orthorhombic LaPd4Ga [Cmmm, #65]
functional: DFT (PBEsol)
Debye temperature derived from elastic moduli: 287.5 K

tetragonal LiPtPd2 [P4/mmm, #123], keeping the MgPtPd2 lattice
functional: hybrid DFT (HSE06)
Debye temperature derived from elastic moduli: 244.5 K

rhombohedral MgSnCl6 [R-3, #148]
functional: PBEsol+D3
Debye temperature derived from elastic moduli: 305.2 K

orthorhombic MgLa3N [Pmmm, #47]
functional: hybrid DFT (HSE06)
Debye temperature derived from elastic moduli: 235.6 K

rhombohedral CsRbSn2O3 [R-3m, #166]
functional: DFT (PBEsol)
Debye temperature derived from elastic moduli: 227.6 K

tetragonal Mg2CuAlTe4 [I-42m, #121]
functional: DFT (r2SCAN)
Debye temperature derived from elastic moduli: 216.3 K

B2 TiCo [Pm-3m, #221]
functional: DFT (r2SCAN)
Debye temperature derived from elastic moduli: 506.6 K
measured: Debye temperature 400 K (from elastic constants, quoted from Siethoff)

Al3Te2Se2 [C2/m]
functional: DFT (r2SCAN)
Debye temperature derived from elastic moduli: 291.1 K

cubic NiAlSn [F-43m, #216], keeping the NiAlGe lattice
functional: DFT (PBEsol)
Debye temperature derived from elastic moduli: 403.2 K

orthorhombic Fe4CoNi3 [Fmm2, #42]
functional: MEAM (force field)
remark: not the ground state
Debye temperature derived from elastic moduli: 424.6 K

tetragonal RbTl2TaSe4 [I-42m, #121]
functional: DFT (PBEsol)
Debye temperature derived from elastic moduli: 99.09 K

orthorhombic Fe2Ni5Pd5 [Pmm2, #25], Pmm2-ordered, unlike-pair fraction 67%
functional: PET-OMat-S (machine-learned potential)
Debye temperature derived from elastic moduli: 381.1 K